Calculated properties

| Compound | Symmetry | Case | experimental value | Theory | Remark | Result |
|---|---|---|---|---|---|---|
| tetragonal rutile stannic oxide | - | at 8 GPa | - | DFT (PBEsol) | - | change in volume -3.799 % |
| diamond-cubic Ge | Fd-3m | at 1 GPa | Ge (Fd-3m) at ambient pressure: volume 22.64 Å³/atom (298 K, diffraction) | Tersoff (force field) | - | volume 22.3 Å³ per atom |
| cubic indium(III) phosphide | F4̄3m, #216 | +3% uniaxial strain along [001] | - | CHGNet 0.3.0 (machine-learned potential) | - | energy relative to the unstrained cell 1.618 meV/atom; uniaxial stress, positive in tension 0.522 GPa |
| Pt₄Te₃S | I4̄2m, #121 | - | - | DFT-LDA | - | volume 23.6 Å³ per atom |
| CuAu-ordered GaAlN2 | P-4m2 | +1% biaxial strain in the (001) plane | - | PBE+D3 | - | energy relative to the unstrained cell 1.674 meV/atom; mean in-plane stress, positive in tension 2.601 GPa |
| Ca₂PI | R3̄m, #166 | - | a = 4.31 Å | DFT (PBEsol) | - | lattice constant a 4.243 Å; lattice constant c 21.96 Å; density 3.463 g/cm³; mean distance to the nearest neighbour 2.949 Å; shortest distance from I to its first shell of neighbours 3.334 Å; longest distance from I to its first shell of neighbours 3.334 Å |
| KTaO₃ (potassium tantalum oxide) | Pm3̄m, #221 | -1% biaxial strain in the (001) plane | unstrained KTaO3 (Pm-3m): smallest direct gap 4.35 eV (single crystal, spectroscopic ellipsometry) | GW (G₀W₀@PBE) | - | calculated smallest direct gap 4.139 eV |
| LaAgSb₂ | P4/nmm, #129 | - | - | LAK | doubtful | density of states within about 0.2 eV of the Fermi level 0.231 states/eV per atom |
| cubic potassium bismuthide | - | - | - | HSE06 hybrid DFT | - | calculated band gap 0.82 eV |
| ZnSiN2 | P3m1 | at 1.5 GPa | - | HSE06@PBE | - | calculated band gap 2.28 eV |
| NiTi₂ | P3̄m1, #164 | - | - | DFT-LDA | - | density of states within about 0.2 eV of the Fermi level 1.091 states/eV per atom; mean Fermi velocity 3.149 10⁵ m/s |
| RbN2 | I4/mmm | on the lattice of RbO2 | - | MACE-MPA-0 (machine-learned potential) | - | bulk modulus 35 GPa |